DFT results

formula	space group	system	functional	remark	result	lab value
Co₂Pd₃Ni	P3m1, trigonal	-	PET-OMat-S (machine-learned potential)	without LO-TO splitting	highest-frequency Γ mode without LO–TO splitting 287 1/cm	-
In₃Ga₃As₄Sb₂	Pm, monoclinic	neutral Ga antisite on the Sb site (next to 1 Ga and 3 In), 24-atom cell, from the pure elements	PET-OMAD-S (machine-learned potential)	-	E_f 1.0 eV	-
PdIn₂	I4/mcm, tetragonal	neutral In antisite on the Pd site, 24-atom cell, Pd-rich	GAM	doubtful: it includes the strain energy of another functional's geometry	E_f 2.7 eV	-
Rb2ZrCl4Br2	I4/m	-	evGW@r2SCAN	-	calculated maximum gap around the Fermi energy 6.713 eV; calculated HOMO-LUMO gap 6.713 eV	Rb2ZrCl4Br2 (alloy, Fm-3m): optical gap = 3.78 eV (optical band gap)
SrAgO2	P4/mmm	-	AM05	-	N(E) within ~0.4 eV of EF 0.170 states/eV per atom	-
FePdAl₂	P4/mmm, tetragonal	(110) slab, 4.1 Å film	BEEF-vdW	-	calculated energy gap 0.0 eV	-
LaRuCo₂	R3m, rhombohedral	(112̄0) slab, 4.1 Å film	r2SCAN+rVV10	-	N(E) within ~0.2 eV of EF 0.665 states/eV per atom; spin polarization ratio near the Fermi energy -29.05 %; maximum spin magnetic moment on a single atom 2.074 μ_B	-
SnHgS₂	P3̄m1, trigonal	Pb atom occupying a Sn lattice site, 1 in 9	BLYP	doubtful: it includes the strain energy of another functional's geometry	substitution energy 1.0 eV	-
Pd3InSn	C2/m	-	HSE06	-	calculated energy gap 0.0 eV	-
HfZr2Ti2N5	I4mm	neutral Ti vacancy (site 1 of 2), 50-atom cell	r2SCAN+SOC	-	N(E) within ~0.4 eV of EF 0.348 states/eV per atom	-
KCdN₃O₆	R3, rhombohedral	neutral missing N atom, 33-atom cell	HSE06	-	calculated maximum gap around the Fermi energy 2.925 eV; calculated HOMO-LUMO gap 2.925 eV; total magnetization of the cell 1 μ_B; maximum spin magnetic moment on a single atom 0.372 μ_B	-
WFeIr₂	I4/mmm, tetragonal	(100) slab, 5.7 Å film	PBEsol+DMFT	-	largest persistent d-electron local moment in the paramagnet 2.460 μ_B; maximum instantaneous local moment of a d shell 2.706 μ_B	-
MoMnAs	F4̄3m, cubic	-	HSEsol	-	calculated energy gap 0.0 eV	-
Ba2SiO4	P21/m	(010) surface, 11.4 Å film	HSE06	-	calculated minimum direct band gap 4.797 eV	-
RuRh₃	Pm3̄m, cubic	neutral missing Ru atom, 32-atom cell, Rh-rich	MS-PBEl	doubtful: it includes the strain energy of another functional's geometry	E_f 1.4 eV	-
GaAlNP	P3m1, trigonal	-	PET-OMat-S (machine-learned potential)	-	c44 41.15 GPa; Poisson's ratio (Hill) 0.276; Vickers hardness (empirical model) 7.852 GPa; longitudinal sound velocity vl (polycrystalline) 6.746 km s⁻¹; isotropic aggregate VS 3.752 km s⁻¹; θD^el 494.5 K	-
ordered InSe₀.₅S₀.₅	Imm2, orthorhombic	atomically thin sheet, 2 layers	r2SCAN+D3(BJ)	-	electron effective mass 0.20 m0	-
TiTa3Nb2C3	P3m1	neutral C vacancy (site 3 of 3), 36-atom cell	r2SCAN	-	average nearest-neighbor outward relaxation at the defect site 0.026 Å; maximum displacement of a host atom from its unrelaxed position 0.043 Å	-
AcAt₃	P6₃/m, hexagonal	(0001) slab, 9.8 Å film	HSE06	-	ionization potential (IP) 6.2 eV	-
KAsSe2	Cc	Cl substituting for Se (site 2 of 4), 1 in 16	mBEEF	doubtful: it includes the strain energy of another functional's geometry	substitution energy -0.2 eV	-
Au₂CuSn₃	C2/m, monoclinic	(100) slab, 19.5 Å film	r2SCAN+SOC	-	N(E) within ~0.2 eV of EF 0.360 states/eV per atom	-
MgAuSb	-	slab model of the (110) surface, about 11 Å thick (on the ordered crystal's own axes), with Zn for the outermost Mg	vdW-DF2	-	WF 4.3 eV	-
Co₂Ni₃Al₃	Amm2, orthorhombic	-	r2SCAN	doubtful: it includes the strain energy of another functional's geometry	mixing enthalpy with respect to Cmmm Co₅Al₃ and Cmmm Ni₅Al₃ 46.49 meV atom⁻¹	-
In3PAsSb	Pmm2	neutral As-on-P antisite (site 2 of 2), 24-atom cell, from the pure elements	HSE06	doubtful: it includes the strain energy of another functional's geometry	E_f -0.2 eV	-